Calculated properties

With PET-OMat-S (machine-learned potential), we obtain for hexagonal tantalum tungsten nitride (Ta4WN5) (P-6m2, hexagonal) (uniaxially strained by +2% along [0001]) an average volume per atom of 11.0 Å3/atom.

Calculations on tetragonal Mg3ScAg4 intermetallic (P4/mmm, tetragonal) (ordered P4/mmm structure with 50% unlike-atom pairs) with PET-MAD-S 1.6 (machine-learned potential) yield an average volume per atom of 18.6 Å3/atom.

With BLYP, we obtain for trigonal tantalum molybdenum nitride (TaMoN2) (P-3m1, trigonal) (-1.6% (10-10) biaxial strain) an average volume per atom of 10.7 Å3/atom.

Calculations on tetragonal Ga3AsSb2 (I-4m2, tetragonal) with PET-OMAD-S (machine-learned potential) yield an average volume per atom of 26.5 Å3/atom.

With PET-OMAD-S (machine-learned potential), we obtain for CaHf2W2S6 (P4/mmm) an average volume per atom of 18.9 Å3/atom.

Calculations on trigonal barium chromium oxide (BaCrO3) (P-3m1, trigonal) with PBE+U yield an average volume per atom of 13.1 Å3/atom.

With DFT (LDA), we obtain for orthorhombic zirconium titanium silicide (ZrTiSi4) (Pmmn, orthorhombic) an average volume per atom of 14.9 Å3/atom.

Calculations on ScCd3Ag4 (Im-3m) with PET-OMat-S (machine-learned potential) yield an average volume per atom of 19.8 Å3/atom.

With Stillinger-Weber (force field), we obtain for monoclinic Hg4SSe3 (Cm, monoclinic) an average volume per atom of 27.3 Å3/atom.

Calculations on tetragonal scandium indium nitride (Sc3InN4) (I4/mmm, tetragonal) (+2% (001) biaxial strain) with DFT-PBEsol yield an average volume per atom of 11.8 Å3/atom.

With DFT-PBE, we obtain for rhombohedral Fe2LaSbO6 (R32, rhombohedral) (remark: not the ground state) an average volume per atom of 11.6 Å3/atom.

Calculations on trigonal FePtNi intermetallic (P3m1, trigonal) (+1% (0001) biaxial strain) with DFT-PBEsol yield an average volume per atom of 12.7 Å3/atom.

With MACE-MPA-0 (machine-learned potential), we obtain for CsCl-type AuLi (Pm-3m, cubic) an average volume per atom of 15.4 Å3/atom.

With PBE+D3(BJ), we obtain for monoclinic Mo4SSe7 (Pm, monoclinic) (-3% (001) biaxial strain) an average volume per atom of 18.5 Å3/atom.

Calculations on monoclinic MnBaAsCl (Cm, monoclinic) (+1.2% (001) biaxial strain) with rev-vdW-DF2 yield an average volume per atom of 29.3 Å3/atom.

When unstrained AgMg (Pm-3m) is measured, the volume is 18.00 Å³/atom (diffraction). With SevenNet-0 (machine-learned potential), we obtain for B2 AgMg (+0.75% (111) biaxial strain) an average volume per atom of 18.8 Å3/atom.